r²SCAN run on Mg3ZnO4 [Pmm2], under an applied pressure of 12 GPa finished: a-axis length = 3.406 Å, unit-cell parameter b = 4.124 Å, unit cell dimension c = 5.862 Å, density ρ = 4.081 g/cm^3, nearest-neighbor distance averaged over all atoms = 1.955 Å, minimum distance from Mg to its nearest neighbors = 1.944 Å
GGA-PBEsol run on InGaP2 [P3m1], under an applied pressure of 1 GPa finished: a-axis length = 3.967 Å, unit cell dimension c = 6.569 Å, density ρ = 4.572 g/cm^3, nearest-neighbor distance averaged over all atoms = 2.395 Å, minimum distance from In to its nearest neighbors = 2.483 Å, maximum distance from In to its first-shell neighbors = 2.533 Å
r²SCAN run on Ir2Ni [P-3m1], uniaxial strain ∥ [11-20]: -1% finished: a-axis length = 2.680 Å, unit cell dimension c = 6.368 Å, density ρ = 18.71 g/cm^3, nearest-neighbor distance averaged over all atoms = 2.577 Å, minimum distance from Ni to its nearest neighbors = 2.577 Å, maximum distance from Ni to its first-shell neighbors = 2.680 Å
r²SCAN run on α-YAl3 finished: a-axis length = 6.318 Å, unit cell dimension c = 4.540 Å, density ρ = 3.594 g/cm^3, nearest-neighbor distance averaged over all atoms = 2.828 Å, shortest Al nearest-neighbor distance = 2.749 Å; vs expt.: a = 6.276, c = 4.582 Å; YAl3 (phase not stated): density 3.613 g/cm³ (X-ray density)
r²SCAN run on Bi4O7 [P-1] finished: a-axis length = 6.766 Å, unit-cell parameter b = 7.005 Å, unit cell dimension c = 7.817 Å, density ρ = 9.158 g/cm^3, nearest-neighbor distance averaged over all atoms = 2.131 Å, minimum distance from O to its nearest neighbors = 2.061 Å; vs expt.: a = 6.725, b = 6.995, c = 7.796 Å (295 K, synchrotron and neutron powder diffraction, on the paper's own axes)
r²SCAN run on YScO3 [R32] finished: a-axis length = 5.575 Å, unit cell dimension c = 14.57 Å, density ρ = 4.620 g/cm^3, nearest-neighbor distance averaged over all atoms = 2.151 Å; vs expt.: YScO3 (perovskite, Pnma): density 4.931 g/cm³ (from unit-cell volume)
r²SCAN run on full-Heusler TiRu2Si finished: a-axis length = 5.967 Å, density ρ = 8.693 g/cm^3, nearest-neighbor distance averaged over all atoms = 2.584 Å; vs expt.: a = 5.96 Å (L2_1, powder, XRD Rietveld refinement)
HSE run on Ba2BN2H [R-3m] finished: a-axis length = 4.295 Å, unit cell dimension c = 24.93 Å, density ρ = 3.934 g/cm^3, nearest-neighbor distance averaged over all atoms = 2.071 Å
HSE run on Cu2AlBS4 [I-4], +1.6% biaxial strain in the (001) plane finished: a-axis length = 5.250 Å, unit cell dimension c = 9.633 Å, density ρ = 3.666 g/cm^3, nearest-neighbor distance averaged over all atoms = 2.083 Å, minimum distance from Cu to its nearest neighbors = 2.305 Å, maximum distance from Cu to its first-shell neighbors = 2.380 Å
r²SCAN run on AgAl3As2Te2 [P-4m2] finished: a-axis length = 4.140 Å, unit cell dimension c = 12.41 Å, density ρ = 4.635 g/cm^3, nearest-neighbor distance averaged over all atoms = 2.555 Å
HSE run on Na2Pb2S3 [C2/m] finished: a-axis length = 14.06 Å, unit-cell parameter b = 4.304 Å, unit cell dimension c = 7.130 Å, density ρ = 4.566 g/cm^3, nearest-neighbor distance averaged over all atoms = 2.683 Å, conventional unit cell angle β = 110.2 °
r²SCAN run on Ruddlesden–Popper NaLaTiO4 finished: a-axis length = 3.756 Å, unit cell dimension c = 13.12 Å, density ρ = 4.911 g/cm^3, nearest-neighbor distance averaged over all atoms = 2.055 Å; vs expt.: a = 3.8 Å
r²SCAN run on MgCd2ZnO4 [P3m1] finished: a-axis length = 3.394 Å, unit cell dimension c = 11.21 Å, density ρ = 5.622 g/cm^3, nearest-neighbor distance averaged over all atoms = 2.038 Å
r²SCAN run on LuZrTi2P2 [I4mm] finished: a-axis length = 3.746 Å, unit cell dimension c = 14.61 Å, density ρ = 6.867 g/cm^3, nearest-neighbor distance averaged over all atoms = 2.670 Å, minimum distance from Ti to its nearest neighbors = 2.622 Å, maximum distance from Ti to its first-shell neighbors = 2.650 Å
GGA-PBEsol run on Ba2Cu2CoO2S2 [I4/mmm] finished: a-axis length = 3.860 Å, unit cell dimension c = 19.76 Å, density ρ = 6.283 g/cm^3, nearest-neighbor distance averaged over all atoms = 2.296 Å, minimum distance from O to its nearest neighbors = 1.930 Å, maximum distance from O to its first-shell neighbors = 1.930 Å; vs expt.: a = 4.064, c = 18.887 Å (298 K, time-of-flight neutron powder diffraction)
r²SCAN run on In7P5As2 [R3m] finished: a-axis length = 4.218 Å, unit cell dimension c = 72.30 Å, density ρ = 4.958 g/cm^3, nearest-neighbor distance averaged over all atoms = 2.571 Å
r²SCAN run on Ir4Cu [I4/m] finished: a-axis length = 6.008 Å, unit cell dimension c = 3.811 Å, density ρ = 20.10 g/cm^3, nearest-neighbor distance averaged over all atoms = 2.664 Å, average bond length from Ir to its 12 closest atoms = 2.690 Å
GGA-PBEsol run on GeSe2 [Fdd2] finished: a-axis length = 8.195 Å, unit-cell parameter b = 8.202 Å, unit cell dimension c = 9.590 Å, density ρ = 4.751 g/cm^3, nearest-neighbor distance averaged over all atoms = 2.375 Å, average bond length from Ge to its 4 closest atoms = 2.375 Å; vs expt.: GeSe2 (amorphous): density 4.22 g/cm³
r²SCAN run on IrPt2Al2 [P-3m1] finished: a-axis length = 4.107 Å, unit cell dimension c = 5.172 Å, density ρ = 13.99 g/cm^3, nearest-neighbor distance averaged over all atoms = 2.515 Å, minimum distance from Al to its nearest neighbors = 2.508 Å, maximum distance from Al to its first-shell neighbors = 3.003 Å
HSE run on Li5H4F [C2/m] finished: a-axis length = 9.397 Å, unit-cell parameter b = 2.827 Å, unit cell dimension c = 6.939 Å, density ρ = 1.196 g/cm^3, nearest-neighbor distance averaged over all atoms = 1.986 Å, conventional unit cell angle β = 119.5 °
r²SCAN run on Ti3TaAl4 [C2] finished: a-axis length = 9.422 Å, unit-cell parameter b = 5.051 Å, unit cell dimension c = 5.687 Å, density ρ = 5.519 g/cm^3, nearest-neighbor distance averaged over all atoms = 2.703 Å, conventional unit cell angle β = 105.9 °
GGA-PBEsol run on Ca6SeTe3S2 [C2] finished: a-axis length = 7.376 Å, unit-cell parameter b = 12.78 Å, unit cell dimension c = 7.369 Å, density ρ = 3.902 g/cm^3, nearest-neighbor distance averaged over all atoms = 2.910 Å, conventional unit cell angle β = 110.1 °
r²SCAN run on beta-Sn [I41/amd], +2% biaxial strain in the (110) plane finished: a-axis length = 5.890 Å, unit cell dimension c = 3.270 Å, density ρ = 6.953 g/cm^3, nearest-neighbor distance averaged over all atoms = 3.057 Å, minimum distance from Sn to its nearest neighbors = 3.057 Å, maximum distance from Sn to its first-shell neighbors = 3.270 Å; vs expt.: unstrained Sn (white tin (β, body-centred tetragonal), I41/amd): density 7.3 g/cm³; unstrained Sn (β, I41/amd): a = 5.831, c = 3.182 Å
HSE run on KCoO2 [P4/nmm] (remark: not the ground state) finished: a-axis length = 3.806 Å, unit cell dimension c = 8.003 Å, density ρ = 3.725 g/cm^3, nearest-neighbor distance averaged over all atoms = 2.047 Å, minimum distance from O to its nearest neighbors = 1.720 Å, maximum distance from O to its first-shell neighbors = 2.041 Å; vs expt.: a = 3.811, c = 7.908 Å (diffraction), density 3.65 g/cm³ (tetragonal, powder, directly measured, not X-ray density)